DFT results

Ti2Ta2S5 (space group #160) / r²SCAN+D4 / volume 16.4 Å³ per atom
La4Th (space group R-3m) / r²SCAN+rVV10 / volume 34.6 Å³ per atom
Cs2TaO3F (space group #107) / r²SCAN+rVV10 / volume 18.0 Å³ per atom
α-TiNI / r²SCAN+rVV10 / volume 20.8 Å³ per atom; vs experiment: volume 20.68 Å³/atom (diffraction)